{"formula": "ScCoSi", "sg": "P4/nmm", "xc": "PBEsol", "cell volume per atom [Å³/atom]": 14.8}
{"formula": "AgPd", "sg": "P3m1", "xc": "r2SCAN+SOC", "cell volume per atom [Å³/atom]": 16.0}
{"formula": "SrSn2Ge2", "sg": "P-3m1", "xc": "LDA", "cell volume per atom [Å³/atom]": 26.5}
{"formula": "AuInO2", "sg": "R-3m", "xc": "PBEsol", "cell volume per atom [Å³/atom]": 14.6}
{"formula": "As4S3O", "sg": "P1", "case": "+3% biaxial strain in the (001) plane", "xc": "rVV10", "cell volume per atom [Å³/atom]": 23.5}
{"formula": "Ca2Se3", "sg": "I41md", "xc": "PBEsol", "cell volume per atom [Å³/atom]": 23.7}
{"formula": "LaAg3In2", "sg": "Cmmm", "xc": "optB88-vdW", "cell volume per atom [Å³/atom]": 23.3}
{"formula": "tetragonal scheelite BiVO4", "sg": "I41/a", "case": "+2% biaxial strain in the (001) plane", "xc": "r2SCAN+D3(BJ)-ATM", "cell volume per atom [Å³/atom]": 12.8, "lab value": "unstrained BiVO4 (Pbcn): volume = 13.51 Å³/atom (diffraction)"}
{"formula": "YCuS2", "sg": "R-3m", "xc": "r2SCAN", "cell volume per atom [Å³/atom]": 25.4, "lab value": "YCuS2 (Pnma): volume = 21.06 Å³/atom (diffraction)"}
{"formula": "BaRhGa3", "sg": "I4mm", "xc": "LAK", "cell volume per atom [Å³/atom]": 22.8}
{"formula": "In7PSb6", "sg": "I-4m2", "xc": "SevenNet-0 (machine-learned potential)", "cell volume per atom [Å³/atom]": 35.0}
{"formula": "Sn2Pb4SiO8", "sg": "I-4m2", "xc": "r2SCAN", "cell volume per atom [Å³/atom]": 19.5}
{"formula": "ScTiCo4Al2", "sg": "P4/mmm", "xc": "r2SCAN", "cell volume per atom [Å³/atom]": 12.6}
{"formula": "AlN", "sg": "P42/mnm", "xc": "OFR2", "cell volume per atom [Å³/atom]": 10.9, "lab value": "AlN (P63mc): volume = 10.43 Å³/atom (diffraction)"}
{"formula": "HfH2Se2", "sg": "C2/m", "xc": "SevenNet-0+D3(BJ) (machine-learned potential)", "remark": "doubtful: it relaxed to a cell whose proportions differ from the given one's by over 8%", "cell volume per atom [Å³/atom]": 17.7}
{"formula": "Ca3As2", "sg": "P-3m1", "xc": "BEEF-vdW", "remark": "doubtful: it relaxed to a cell whose proportions differ from the given one's by over 8%", "cell volume per atom [Å³/atom]": 29.4}
{"formula": "mercury oxide", "sg": "R3m", "xc": "PBEsol", "cell volume per atom [Å³/atom]": 17.2, "lab value": "HgO (Imm2): volume = 16.13 Å³/atom (diffraction)"}
{"formula": "Ta10NbV", "sg": "C2/m", "xc": "r2SCAN", "cell volume per atom [Å³/atom]": 17.7}
{"formula": "Sr4NiAu", "sg": "P4/mmm", "xc": "MACE-MPA-0 (machine-learned potential)", "cell volume per atom [Å³/atom]": 35.7}
{"formula": "KGaTe2", "sg": "I-42d", "xc": "PET-OMat-S+D3(BJ) (machine-learned potential)", "cell volume per atom [Å³/atom]": 34.9}
{"formula": "LiAgGa2Te4", "sg": "I-4", "xc": "vdW-DF3-opt1", "cell volume per atom [Å³/atom]": 29.8}
{"formula": "SnGe6Si", "sg": "R3m", "xc": "GFN1-xTB (tight binding)", "cell volume per atom [Å³/atom]": 25.0}
{"formula": "BaCaZnSb2", "sg": "Cmc21", "xc": "r2SCAN", "cell volume per atom [Å³/atom]": 31.7}
{"formula": "SiGe", "sg": "Imm2", "case": "-0.8% biaxial strain in the (001) plane", "xc": "GFN1-xTB (tight binding)", "cell volume per atom [Å³/atom]": 24.1}
{"formula": "Ti2AlN", "sg": "P63/mmc", "case": "-1% biaxial strain in the (0001) plane", "xc": "MS-B86bl", "cell volume per atom [Å³/atom]": 13.1}
{"formula": "SrCa2Se3", "sg": "P-3m1", "xc": "LDA", "cell volume per atom [Å³/atom]": 25.8}
{"formula": "cristobalite-type boron orthophosphate", "case": "at 8 GPa", "xc": "PET-OMAD-S (machine-learned potential)", "cell volume per atom [Å³/atom]": 9.5, "lab value": "BPO4 (I-4) at ambient pressure: volume = 10.38 Å³/atom (diffraction)"}
{"formula": "CsLiSe", "sg": "P42/mmc", "xc": "mBEEF", "cell volume per atom [Å³/atom]": 39.2}
{"formula": "strontium disulfide", "sg": "I4/mcm", "case": "at 4.5 GPa", "xc": "PBEsol+D3(BJ)", "cell volume per atom [Å³/atom]": 21.0}
{"formula": "TaIr2Au", "sg": "Immm", "xc": "MACE-MPA-0 (machine-learned potential)", "cell volume per atom [Å³/atom]": 15.7}
{"formula": "LiAg2NbSe3S", "sg": "Cm", "xc": "PET-OMat-S (machine-learned potential)", "cell volume per atom [Å³/atom]": 29.7}
{"formula": "MgZrTeO6", "sg": "P312", "case": "+3% biaxial strain in the (11-20) plane", "xc": "r2SCAN", "cell volume per atom [Å³/atom]": 12.5}